Calculated properties

Within PET-OMAD-S (machine-learned potential), In2Si2O7 in C2/m is found to have a bulk elastic modulus of 158 GPa.
Within PW91, AlB2N3 in I-4m2 is found to have a bulk elastic modulus of 292 GPa.
Within revPBE, Ge3C in P-4m2, tetragonal is found to have a bulk elastic modulus of 81 GPa.
Experimentally, CuBr (F-43m) has a bulk modulus of 36.6 GPa (powder, high-pressure neutron diffraction). Within PBEsol, CuBr in Fm-3m, cubic is found to have a bulk elastic modulus of 67 GPa.